With PBEsol, we obtain for cubic LiPdGa₂ (Pm3̄m) a volume per atom of 14.5 Å3/atom. When LiPdGa2 (Fm-3m) is measured, the volume is 13.87 Å³/atom (diffraction).